DFT results

1. Ba3O8 (space group P21/m), pH: 7: a Pourbaix diagram (r²SCAN, with tabulated energies of ions and oxides) Pourbaix decomposition energy at pH 7 and 1.23 V 0.55 eV/atom, atomic fraction lost to dissolution or gas evolution at pH 7 and 1.23 V (excluding O and H) 100 %, volume ratio of oxygen-containing solid products to the parent phase at pH 7 and 1.23 V 0.0
2. SnTiTe (space group P4/nmm): r2SCAN meta-GGA bulk modulus 85 GPa
3. ScTaFe2 (space group Fm-3m): r2SCAN meta-GGA mass density 9.71 g cm⁻³, decomposition energy (negative if stable) 133 meV/atom, crystal binding energy relative to isolated atoms 5.32 eV/atom, DOS(EF) 0.36 per eV per atom
4. B1 rubidium bromide: r²SCAN+rVV10 bulk modulus 16 GPa [observed: bulk modulus = 13 GPa (rocksalt, 293 K)]
5. Y6Cs2Ge5Se7 (space group P1): r2SCAN meta-GGA shear modulus G 19 GPa, elastic modulus 49 GPa
6. TiPaLaN3 (space group Imm2): r2SCAN meta-GGA atomic volume 14.6 Å³ per atom
7. J-phase Y4Si2O7N2: r2SCAN meta-GGA atomic volume 13.4 Å³ per atom
8. CsBaAu3 (space group Cmcm), (010) surface: r2SCAN meta-GGA work function Φ 1.30 eV
9. Pt6Ni5 (space group P1): r2SCAN meta-GGA (remark: 74% if the elements aren't told apart) largest {hkl} Wulff area fraction 19 %
10. Mg4Sr3ON4 (space group R-3m): r2SCAN meta-GGA shear modulus G 73 GPa, elastic modulus 177 GPa
11. Ba4Ga2TiTeO12 (space group R-3m): HSEsol mass density 7.01 g cm⁻³, decomposition energy (negative if stable) 23 meV/atom
12. Li2Zn3Sn2S8 (space group P-4): r2SCAN meta-GGA formation energy -0.90 eV/atom
13. Cs3C14 (space group C2/m): r²SCAN+rVV10 formation energy -0.05 eV/atom
14. Al8C3N4(0001) surface (space group R-3m): r2SCAN meta-GGA γ_surf 1.13 J/m²
15. W2Lu5N5 (space group I4/mmm): r2SCAN meta-GGA mass density 13.16 g cm⁻³, decomposition energy (negative if stable) 87 meV/atom, crystal binding energy relative to isolated atoms 6.76 eV/atom, DOS(EF) 0.16 per eV per atom
16. half-Heusler PtHfGe: r2SCAN meta-GGA formation energy -1.07 eV/atom